At the PBEsol level, tetragonal Tl6Pd (P4/mmm, #123) shows a V/N of 26.7 Å³/atom.
According to GAM, rhombohedral strontium hexafluoroplumbate (R-3, #148) has a V/N of 23.0 Å³/atom. Measurements on SrPbF6 (P42/mmc) find a volume of 15.20 Å³/atom (diffraction).